zinc-blende BN, (110) in-plane biaxial strain of +2%; mBJ; average electron effective mass 0.40 mₑ
cubic CaF$_2$; GGA-PBE; atomic volume 14.0 A^3/atom; vs expt.: volume = 13.59 Å³/atom (diffraction)
β-NiAl; PET-OMAD-S (machine-learned potential); bulk elastic modulus 156 GPa; vs expt.: bulk modulus = 166 GPa
α-Ti (P63/mmc), -1.5% biaxial strain in the (0001) plane; MEAM (force field); energy relative to the unstrained structure 5.340 meV atom⁻¹; average in-plane normal stress (+ tensile, − compressive) -3.236 GPa